Calculated properties

We ran HSE06 on Ba3Er2P4S16 in Pbcn and found that its V/N is 25.4 Å³ per atom. When it is measured, the volume is 24.56 Å³/atom (293 K, diffraction). When tolbachite (copper(II) chloride) is calculated with PET-OMat (a learned potential that was trained on PBE), at its own relaxed structure and not DFT's, the ΔE_f is -0.50 eV per atom. In experiments on it, the formation enthalpy is -220.1 kJ/mol, or -0.7604 eV/atom (298 K). We ran revPBE+D3 on galena (lead sulfide) in Fm3̄m, No. 225 and found that its longitudinal sound speed is 3.61 km s⁻¹, its v_T is 2.04 km s⁻¹ and its Debye temperature is 218 K. As measured, PbS (Fm-3m) has a longitudinal speed of sound of 3.649 km/s (295 K, Voigt-Reuss-Hill average of measured elastic constants), a transverse speed of sound of 1910 m/s (NaCl type) and a Debye temperature of 225 K (cubic NaCl, calorimetric, three-dimensional Debye fit, 50 K to room temperature). We ran PBE on L12 trinickel silicide and found that its lattice constant a is 3.506 Å. Measurements on Ni3Si (Pm-3m) find a = 3.505 Å (β1, L1_2, phase stable below 1040 C). When Tl2CeP2S7 in P21/c is calculated with BLYP (remark: it relaxed far from the starting structure), the ΔE_f is -0.79 eV per atom. We ran PET-OMATPES (a learned potential that was trained on r2SCAN), at its own relaxed structure and not DFT's on cubic vanadium monoxide and found that its V/N is 10.4 Å³ per atom. In experiments on it, the volume is 8.57 Å³/atom (diffraction). We ran G0W0 from r2SCAN on trigonal palladium thiophosphate in P3̄m1, No. 164 (r2SCAN+rVV10 optimized structure) and found that its calculated smallest direct band-gap energy E_g,dir is 2.74 eV. When rock-salt cadmium oxide is calculated with PBE0, the ΔE_f is -1.05 eV per atom. In the lab, CdO (Fm-3m) shows a formation enthalpy of -258.35 kJ/mol, or -1.3388 eV/atom (monteponite). When tetragonal triiron phosphide in I4̄, No. 82 is calculated with AM05, the ΔE_f is -0.43 eV per atom. In the lab, it shows a formation enthalpy of -39 kcal/mol (298 K). When nantokite (copper(I) chloride) is calculated with HSE06, the ω_TO(Γ) is 146 cm-1. Experiment gives it a zone-centre TO phonon of 156 cm⁻¹. When zinc-blende mercury selenide is calculated with PBE+D3, the lattice constant a is 6.172 Å. In experiments on it, a = 6.07 Å (zinc blende, 300 K). When yttrium gallium garnet (Y₃Ga₅O₁₂) is calculated with BEEF-vdW, the shear modulus of a randomly oriented polycrystal is 80.2 GPa, the polycrystalline elastic modulus E is 204 GPa, the isotropic Poisson's ratio is 0.273, the elastic constant C11 is 247 GPa, the elastic constant C12 is 101 GPa and the elastic constant C13 is 101 GPa. As measured, it has a shear modulus of 92 GPa (garnet, single crystal, average from measured elastic constants, Brillouin scattering), a Young's modulus of 235 GPa (garnet, single crystal, average from measured elastic constants, Brillouin scattering), a Poisson's ratio of 0.28 (garnet, single crystal, average from measured elastic constants, Brillouin scattering), a C11 of 290.3 GPa (garnet, single crystal, 300 K) and a C12 of 117 GPa (garnet). We ran r2SCAN+U on tistarite (titanium(III) oxide) and found that its bulk modulus is 180 GPa. Experimentally, it has a bulk modulus of 206 GPa (powder, synchrotron X-ray diffraction in a diamond anvil cell). We ran r2SCAN+rVV10 with independent particles and HSE06's gap, where absorption reaches 1 per μm on monoclinic titanium trisulfide in P2₁/m, No. 11 (r2SCAN+rVV10 optimized structure) and found that its calculated optical gap E_opt is 1.63 eV. When it is measured, the band gap is 1.3 eV. When cubic silicon tetraiodide in Pa3̄, No. 205 is calculated with r2SCAN-L, the ΔE_f is -0.40 eV per atom. Measurements on it find a formation enthalpy of -45.3 kcal/mol, or -0.393 eV/atom (298 K). We ran vdW-DF2 on hexagonal W₅B₂₁ in P6₃/m, No. 176 and found that its V/N is 8.9 Å³ per atom. We ran r2SCAN+rVV10 on α-terbium and found that its lattice constant a is 3.602 Å and its length of lattice vector c is 5.742 Å. As measured, Tb (P63/mmc) has a = 3.6, c = 5.7 Å (cph). When phase II cesium nitrate is calculated with r2SCAN+rVV10, the ΔE_f is -1.14 eV per atom. As measured, CsNO3 (P31) has a formation enthalpy of -118.11 kcal/mol (298 K). We ran vdW-DF2 on orthorhombic magnesium tetraboride in Pnma, No. 62 and found that its lattice constant a is 5.620 Å, its lattice parameter b is 4.416 Å and its length of lattice vector c is 7.331 Å. When MgB4 (Pnma) is measured, a = 5.464, b = 4.428, c = 7.472 Å (diffraction, on the paper's own axes). When α-germanium monosulfide is calculated with r2SCAN+rVV10, the high-frequency dielectric constant is 10.7. Experiment gives it an electronic permittivity of 14.8 (along c). We ran vdW-DF3-opt2 on cubic chromium monosilicide in P2₁3, No. 198 and found that its ΔE_f is -0.27 eV per atom. Experiment gives it a formation enthalpy of -15 kcal/mol, or -0.325 eV/atom (298 K). When trigonal lithium niobate is calculated with RPBE, the lattice constant a is 5.252 Å and the length of lattice vector c is 14.186 Å. When it is measured, a = 5.148, c = 13.863 Å (hexagonal axes). When cubic LaIn₃ in Pm3̄m, No. 221 is calculated with vdW-DF3-opt2, the longitudinal sound speed is 3.52 km s⁻¹, the v_T is 1.96 km s⁻¹ and the Debye temperature is 217 K. Experimentally, it has a Debye temperature of 194 K (calorimetric, specific heat at 1.5-4.2 K). We ran vdW-DF-cx on sigma-Ta₂Al and found that its lattice constant a is 9.862 Å and its length of lattice vector c is 5.171 Å. Experiment gives it a = 9.828, c = 5.232 Å (Nb2Al type).